DFT results

rhombohedral KCu₄As₂ (space group No. 166) by r2SCAN+rVV10 => ω_max(Γ) without LO-TO splitting 231 cm-1, lowest optical phonon frequency 59 cm-1, vibrational frequency of potassium moving in phase with its own copies 115 cm-1
monoclinic SbAsO₄ (space group No. 11) by r2SCAN => ω_max(Γ) without LO-TO splitting 896 cm-1, position of the strongest Raman peak between 120 and 400 cm⁻¹ 377 cm-1, absolute Raman efficiency of the dominant line in the 120–400 cm⁻¹ window 246.5 10⁻⁹ per cm and steradian, total Raman scattering efficiency in the 120–400 cm⁻¹ range (excluding LO modes) 651.5 10⁻⁹ per cm and steradian, integrated intensity of the strongest Raman peak between 120 and 400 cm⁻¹ relative to the whole spectrum 14 %
tetragonal RbClF₂ (space group No. 123) by r2SCAN+rVV10 => ω_max(Γ) without LO-TO splitting 487 cm-1, absolute Raman efficiency of the dominant line in the 120–400 cm⁻¹ window 0.0 10⁻⁹ per cm and steradian, total Raman scattering efficiency in the 120–400 cm⁻¹ range (excluding LO modes) 0.0 10⁻⁹ per cm and steradian
KCu4In4 (space group I4/m) by r2SCAN => ω_max(Γ) without LO-TO splitting 214 cm-1, lowest optical phonon frequency 51 cm-1, vibrational frequency of potassium moving in phase with its own copies 68 cm-1
cubic ReSi (space group No. 198) by r2SCAN => ω_max(Γ) without LO-TO splitting 447 cm-1, lowest optical phonon frequency 134 cm-1, root-mean-square vibrational frequency 269 cm-1
layered LiCoO2 (space group R-3m) by r2SCAN+rVV10 => ω_max(Γ) without LO-TO splitting 613 cm-1, position of the strongest IR band 557 cm-1, strength of the most intense infrared absorption line normalised to the summed strength of all lines 58 %, IR intensity of the strongest mode 1341 km/mol per formula unit, volume-normalized sum of all IR mode intensities 73.26 km/mol per Å³ [observed: highest zone-centre phonon 594 cm⁻¹ (powder, Raman mapping)]
triclinic Na₂Ba₂UO₂S₄ (space group No. 2) by r2SCAN => ω_max(Γ) without LO-TO splitting 680 cm-1, frequency ω of the phonon with the highest Raman intensity 300 cm-1, Raman scattering efficiency of the strongest peak above 50 cm⁻¹ 874.5 10⁻⁹ per cm and steradian, total Raman dS/dΩ (non-LO modes with ω > 50 cm⁻¹) 2979.2 10⁻⁹ per cm and steradian, integrated intensity of the dominant Raman line normalised to the sum over all lines above 50 cm⁻¹ (LO lines excluded) 29 %
orthorhombic LaGe₅ (space group No. 71) by r2SCAN => ω_max(Γ) without LO-TO splitting 221 cm-1, lowest optical phonon frequency 74 cm-1, vibrational frequency of lanthanum moving in phase with its own copies 104 cm-1
tetragonal YMnH₈ (space group No. 119) by r2SCAN => ω_max(Γ) without LO-TO splitting 2006 cm-1, lowest optical phonon frequency -126 cm-1
tetragonal LuNi₂Ge₂ (space group No. 139) by r2SCAN => ω_max(Γ) without LO-TO splitting 269 cm-1, lowest optical phonon frequency 77 cm-1, vibrational frequency of lutetium moving in phase with its own copies 86 cm-1
tetragonal YOI (space group No. 129) by r2SCAN => ω_max(Γ) without LO-TO splitting 511 cm-1, position of the strongest Raman peak between 120 and 400 cm⁻¹ 360 cm-1, absolute Raman efficiency of the dominant line in the 120–400 cm⁻¹ window 59.3 10⁻⁹ per cm and steradian, total Raman scattering efficiency in the 120–400 cm⁻¹ range (excluding LO modes) 63.8 10⁻⁹ per cm and steradian, integrated intensity of the strongest Raman peak between 120 and 400 cm⁻¹ relative to the whole spectrum 13 %
orthorhombic HgBrCl (space group No. 36) by r2SCAN+rVV10 => ω_max(Γ) without LO-TO splitting 300 cm-1, position of the strongest Raman peak between 120 and 400 cm⁻¹ 198 cm-1, absolute Raman efficiency of the dominant line in the 120–400 cm⁻¹ window 938.2 10⁻⁹ per cm and steradian, total Raman scattering efficiency in the 120–400 cm⁻¹ range (excluding LO modes) 1351.7 10⁻⁹ per cm and steradian, integrated intensity of the strongest Raman peak between 120 and 400 cm⁻¹ relative to the whole spectrum 30 %